DFT results

Task: estimate the r2SCAN result for Pd2 Tl3 (P-3m1, trigonal) (under biaxial strain of -2.4% in the (10-10) plane).
Answer: average volume per atom 21.9 Å3/atom

Task: estimate the SevenNet-l3i5 (machine-learned potential) result for Al1 Hf1 Zr2 (P4/mmm, tetragonal).
Answer: average volume per atom 20.9 Å3/atom

Task: estimate the r2SCAN result for caesium astatide (Pm-3m, cubic).
Answer: average volume per atom 52.6 Å3/atom

Task: estimate the r2SCAN result for Bi4 Mg1 O8 (P-1, triclinic).
Answer: average volume per atom 15.2 Å3/atom

Task: estimate the rVV10 result for Pt2SSe3 (Cm) (at 2 GPa).
Answer: average volume per atom 20.3 Å3/atom

Q: What does MACE-MPA-0 (machine-learned potential) give for Al1 In6 N6 Sb1 (R3m, rhombohedral)?
A: The average volume per atom is 18.3 Å3/atom.

Task: estimate the HISS result for Hg5 Se4 Te2 Zn1 (P3m1, trigonal).
Answer: average volume per atom 29.7 Å3/atom

Task: estimate the vdW-DF2 result for CaO (P63/mmc).
Answer: average volume per atom 17.4 Å3/atom
Measurements on CaO (Fm-3m) find a volume of 13.92 Å³/atom (298 K, diffraction).

Q: What does AM05 give for yttrium hypocarbide (P-3m1, trigonal)?
A: The average volume per atom is 22.5 Å3/atom.
Experiment gives Y2C (R-3m) a volume of 22.71 Å³/atom (diffraction).

Task: estimate the r2SCAN+SOC result for La4 N2 S3 (C2/c, monoclinic).
Answer: average volume per atom 23.8 Å3/atom

Q: What does PBEsol give for SnGe3 (R-3m) (+2% uniaxial strain along [11-20])?
A: The average volume per atom is 26.0 Å3/atom.

Task: estimate the SOGGA result for Mo1 Ti4 (C2/m, monoclinic).
Answer: average volume per atom 16.0 Å3/atom